Computed values

AgCuPS4 (I-4) (-4.5% equibiaxial strain in (001)) was studied in r2SCAN, where its lowest optical phonon at the zone centre (negative if imaginary) equals 54.33 cm⁻¹.
ScZnAlO4 (Imma) was studied in PBEsol, where its lowest optical phonon at the zone centre (negative if imaginary) equals 129.3 cm⁻¹, its mean electronic relative permittivity equals 4.090, its mean lattice thermal conductivity at 300 K equals 14.56 W/(m K), its mean lattice thermal conductivity at 300 K with a single isotope of each element equals 14.75 W/(m K) and its long-wavelength refractive index (mean over directions) equals 2.022.
Within HSE06, Fr3AtI2Br3Cl3 (Cm) is found to have a calculated band gap of 3.02 eV.
Within revTPSS, PbHgS2 (P-3m1) (remark: doubtful: it includes the strain energy of another functional's geometry) is found to have a formation energy of -0.21 eV/atom.
Within MVS, Eu2O2S (P-3m1) is found to have a magnetic moment of 2.40 μB/atom.
Within HSE06, HfTiSn2C4 (P3m1) is found to have a calculated smallest direct gap of 2.069 eV, a hole mass (harmonic mean over directions) of 0.471 m_e, a shear modulus (Hill average) of 65.61 GPa, a Young's modulus (Hill average) of 172.3 GPa, an elastic constant C11 of 268.3 GPa and an elastic constant C12 of 113.4 GPa.
Sr2Pt2Ga (C2/m) was studied in r2SCAN, where its lattice constant a equals 7.205 Å, its lattice constant b equals 9.538 Å, its lattice constant c equals 4.299 Å, its density equals 8.897 g/cm³, its mean distance to the nearest neighbour equals 2.821 Å and its mean distance from Sr to its 15 nearest neighbours equals 3.474 Å.
Within PBEsol, MoSi2-type Ti2Pd (I4/mmm) (+1.5% biaxial strain in the (110) plane, other dimensions held) (remark: without LO-TO splitting) is found to have a highest zone-center phonon of 305 cm-1.
Ta2NbRu6Pt3 (C2/m) (external pressure of 6 GPa) was studied in r2SCAN (remark: without LO-TO splitting), where its highest zone-center phonon equals 247 cm-1.
La2S2Te (P-3m1) was studied in HSE06, where its calculated smallest direct gap equals 3.071 eV.
Within WC, RbAgSc2S4 (P-6m2) is found to have a formation energy of -1.50 eV/atom.
Sc3BiSeTe5 (Cm) (-2% equibiaxial strain in (100)) was studied in rVV10, where its energy relative to the unstrained cell equals 6.383 meV/atom and its mean in-plane stress, positive in tension equals -1.687 GPa.
Sc2RhZn3 (R-3m) was studied in HLE17, where its density of states within about 0.2 eV of the Fermi level equals 0.898 states/eV per atom.
Within r2SCAN, NiAs-type magnesium selenide is found to have a volume of 20.5 Å³/atom.
Within PBEsol, Ta4Nb7Mo (I4/mmm) is found to have a formation energy of -0.02 eV/atom.
Ga3BSb4 (R3m) was studied in PBEsol, where its formation energy equals 0.12 eV/atom.
Au (Fm-3m) (+1% uniaxial strain along [110]) was studied in AM05, where its volume equals 16.9 Å³/atom. Measurements on unstrained Au (Fm-3m) find a volume of 16.88 Å³/atom (293 K, diffraction).
Within r²SCAN+SOC, CsYIn2I6 (R3) is found to have a formation energy of -1.34 eV/atom.
PtPd3 (R-3m) was studied in SOGGA, where its density of states within about 0.2 eV of the Fermi level equals 2.004 states/eV per atom and its mean Fermi velocity equals 3.098 10⁵ m/s.
Within vdW-DF, magnesium telluride (R-3m) (+2% [11-20] uniaxial strain) is found to have an energy relative to the unstrained cell of 1.438 meV/atom and a uniaxial stress, positive in tension of 0.653 GPa.
Within SCAN+rVV10, Pb2SeBr2 (R-3m) is found to have a formation energy of -0.89 eV/atom.
Pd9Ag2Au (P-3m1) was studied in PET-OMat-S (machine-learned potential), where its bulk modulus equals 152 GPa.
GaAlB3N5 (R3m) (external pressure of 10 GPa) was studied in PBEsol, where its calculated smallest direct gap equals 3.306 eV.
Within LDA, Ru2As3P (Pm) is found to have a calculated band gap of 0.31 eV.
CdGePAs (I212121) was studied in LDA (remark: without LO-TO splitting), where its highest zone-center phonon equals 357 cm-1.
InAl3As4 (P-43m) was studied in PET-MAD-S 1.6 (machine-learned potential), where its mean lattice thermal conductivity at 300 K equals 27.86 W/(m K) and its mean lattice thermal conductivity at 300 K with a single isotope of each element equals 27.93 W/(m K).
Within r²SCAN+D3(BJ), ZnN6 (P2_1/c) (+1% equibiaxial strain in (100)) is found to have a lowest optical phonon at the zone centre (negative if imaginary) of 31.77 cm⁻¹.
Within MS2, A15 Nb3Si (Pm-3n) ((001) plane strained biaxially by +3%, remaining dimensions unchanged) is found to have a density of states within about 0.2 eV of the Fermi level of 1.316 states/eV per atom.
silver lanthanum double molybdate (I-4) ((001) plane strained biaxially by +3%, remaining dimensions unchanged) was studied in r²SCAN+rVV10, where its energy relative to the unstrained cell equals 14.53 meV/atom and its mean in-plane stress, positive in tension equals 5.173 GPa.
BeAu2 (I4/mmm) was studied in SCAN+rVV10, where its resistivity times mean free path, ρλ (in the basal plane) equals 8.437 10⁻¹⁶ Ω m² and its resistivity times mean free path, ρλ (along c) equals 8.218 10⁻¹⁶ Ω m².
BaCdO2 (P3_121) was studied in r²SCAN+D3(BJ) (remark: doubtful), where its hole mass (harmonic mean over directions) equals 4.071 m_e.
BaSrPb2O6 (I-42m) was studied in PBEsol, where its volume equals 15.2 Å³/atom.